How well do first-principles methods describe K2(H6TeO6)(SeO4) (C2/c)?

Volume
- calculated, r2SCAN meta-GGA: 12.29 Å³/atom
- measured: 12.38 Å³/atom (293 K, diffraction)